Q: What does r2SCANh give for Ca7GeMo8O32 in P1?
A: The volume is 13 Å³/atom.

Q: What does r2SCAN+rVV10 give for thortveitite-type Cd₂As₂O₇?
A: The volume is 14 Å³/atom.
Experimentally, Cd2As2O7 (C2/m) has a volume of 13.55 Å³/atom (293 K, diffraction).

Task: estimate the r2SCAN+rVV10 result for the (101̄0) surface of η-MgZn₂.
Answer: work function 4.0 eV

Task: estimate the r²SCAN result for the (110) surface of L12 YPd₃.
Answer: work function 4.0 eV

Q: What does r²SCAN give for La₃Ru₂B₂N₃ in I4/mmm?
A: The magnetic moment is 0.0 μB/atom.

Q: What does HSE06 give for SrW₂O₆ in C2/m?
A: The formation energy is -2.4 eV/atom.

Q: What does r²SCAN give for the (111) surface of Zr₄TaAl₃ in I4/mcm?
A: The work function is 3.9 eV.

Q: What does r²SCAN give for Ti₆PdGaN₂ in Fm3̄m?
A: The volume is 14 Å³/atom.

Task: estimate the r²SCAN result for a dilute W dopant in Sc₂C in P3̄m1.
Answer: heat of solution of W on Sc's site 0.72 eV, heat of solution of W on Sc's site at saturation 0.74 eV, change of volume by one atom of W on Sc's site -10.6 Å³ and binding energy of W on Sc's site with a vacancy -0.78 eV

Task: estimate the r2SCAN+U result for BaCoO₂ in P3₁21.
Answer: magnetic moment 0.0 μB/atom

Q: What does r²SCAN give for Sm₅Tl₄ in I4/mmm?
A: The bulk modulus is 56 GPa.

Task: estimate the r²SCAN result for Mg2TiO4 in I4/mmm.
Answer: volume 11 Å³/atom

Task: estimate the r²SCAN result for Y3InTe6 in Pnnm.
Answer: shear modulus 26 GPa and Young's modulus 66 GPa

Q: What does r²SCAN give for Pd₈As₂P in C2/m?
A: The volume is 15 Å³/atom.

Q: What does r2SCAN+rVV10 give for suredaite (PbSnS₃)?
A: The density is 5.96 g/cm³, the energy above competing phases is -17 meV/atom and the cohesive energy is 3.76 eV/atom.
In experiments on it, the density is 6.01 g/cm³ (orthorhombic, calculated from X-ray cell).

Task: estimate the r2SCAN+rVV10 result for Ti3Tc2Zn in P4/mmm.
Answer: theoretical band gap 0.0 eV